- PSYZn, Se-on-S substitution (Se<sub>S</sub>) in a sheet, 1/8 substitution: HISS (remark: doubtful) VBM depth below vacuum 7.08 eV
- Au<sub>3</sub>La<sub>2</sub>Pd<sub>2</sub> (C2/m, no. 12): r²SCAN+SOC ΔH<sub>f</sub> -0.84 eV per atom
- Br<sub>2</sub>Cs<sub>2</sub>I<sub>2</sub>Pt (Pmm2, no. 25): WC (remark: doubtful: it includes the strain energy of another functional's geometry) ΔH<sub>f</sub> -1.19 eV per atom
- VAl5 (P6322), (10-10) surface, 12.6 Å film: MACE-MPA-0 (machine-learned potential) E<sub>surf</sub> 1.58 J m⁻²
- IrNb (Pmma, no. 51), Hf-on-Nb substitution (Hf<sub>Nb</sub>) (site 1 of 2), 1/12 substitution: GGA-PBEsol DOS near E<sub>F</sub> (about ±0.4 eV) 0.860 states/eV per atom
- BMg<sub>3</sub>N<sub>3</sub> (P4/mmm, no. 123): r2SCAN meta-GGA cell length a 3.085 Å, c-axis lattice parameter 7.839 Å
- ReB2-type B<sub>2</sub>Ru (P6<sub>3</sub>/mmc, no. 194): r2SCAN meta-GGA cell volume per atom 8.9 Å3/atom [experiment: B2Ru (Pmmn): volume 8.97 Å³/atom (diffraction)]
- NbTa<sub>10</sub> (001) surface (C2/m, no. 12), thickness t = 7.1 Å: HSE12s DOS near E<sub>F</sub> (about ±0.2 eV) 0.772 states/eV per atom
- ordered Cs<sub>0.5</sub>Rb<sub>0.5</sub>F<sub>2</sub> (Cmmm, no. 65): BEEF-vdW (remark: doubtful: it includes the strain energy of another functional's geometry) ΔE<sub>mix</sub> vs. I4/mmm CsF<sub>2</sub> and I4/mmm RbF<sub>2</sub> 6.757 meV/atom
- Mn2Ag2AlS6 (C2/m), (010) surface, 10.1 Å film: DFT-LDA E<sub>vac</sub> − E<sub>F</sub> 5.46 eV
- NiPV (P-62m, no. 189), neutral Ni vacancy (Vac<sub>Ni</sub>), 27 atoms per supercell, pure elements as reference: DFT-LDA (remark: doubtful: it includes the strain energy of another functional's geometry) E<sub>f</sub> 1.53 eV
- HfTa3V4C8 (Pm), W substituting for V (site 2 of 4), 1 in 8: HSE06 hybrid DFT DOS near E<sub>F</sub> (about ±0.4 eV) 0.310 states/eV per atom
- Pb<sub>4</sub>Se<sub>4</sub>SnTe (010) surface (Cm, no. 8), thickness t = 4.3 Å: DFT-LDA conduction band minimum below the vacuum level 3.48 eV
- Ga<sub>2</sub>Si<sub>2</sub>Sr (11-20) surface (P-3m1, no. 164), thickness t = 6.3 Å: GGA-PBEsol E<sub>vac</sub> − E<sub>F</sub> 3.87 eV
- ordered Cd<sub>0.5</sub>Zn<sub>0.5</sub>S (110) surface (Pmc2<sub>1</sub>, no. 26), thickness t = 3.4 Å: N12 VBM depth below vacuum 5.78 eV
- CaBi (P63/mmc), (10-10) surface, 16.8 Å film: r²SCAN+SOC (remark: doubtful) E<sub>vac</sub> − E<sub>F</sub> 2.64 eV
- Cu<sub>3</sub>Ni (R-3m, no. 166), Au-on-Cu substitution (Au<sub>Cu</sub>) (site 3 of 4), with 4.17% gold: GGA-PBEsol (remark: doubtful: differences from other cells or methods may come from unequal k-meshes, smearings or other settings) DOS near E<sub>F</sub> (about ±0.4 eV) 0.652 states/eV per atom
- CFeY (P4<sub>2</sub>/mmc, no. 131), Lu-on-Y substitution (Lu<sub>Y</sub>), 1/8 substitution: PBEsol+DMFT largest persistent d-electron local moment in the paramagnet 1.348 μB, largest unscreened (instantaneous) d-shell local moment 2.074 μB
- CsGaHg<sub>2</sub>Se<sub>4</sub> (001) surface (I222, no. 23), thickness t = 13.7 Å: r²SCAN+SOC (remark: doubtful: it includes the strain energy of another functional's geometry) E<sub>surf</sub> 0.13 J m⁻²
- N<sub>3</sub>PSn<sub>2</sub> (P2<sub>1</sub>, no. 4): HSE06 hybrid DFT (remark: doubtful: it includes the strain energy of another functional's geometry) ΔE<sub>mix</sub> vs. Pa-3 SnN<sub>2</sub> and Pa-3 SnP<sub>2</sub> 164.2 meV/atom
- Ga<sub>5</sub>InS<sub>4</sub>Se<sub>2</sub> (Cm, no. 8): rVV10 electron effective mass 0.12 mₑ
- Al<sub>5</sub>Co<sub>4</sub>Mn (110) surface (P4/mmm, no. 123), thickness t = 8.0 Å: r2SCAN meta-GGA net magnetization 0.53 Bohr magnetons per atom
- B<sub>2</sub>Nb (P-3m1, no. 164): optB86b-vdW DOS near E<sub>F</sub> (about ±0.4 eV) 0.345 states/eV per atom
- GeSY (101) surface (P4/nmm, no. 129), thickness t = 10.3 Å: rMS-RPBEl (remark: doubtful) E<sub>vac</sub> − E<sub>F</sub> 4.10 eV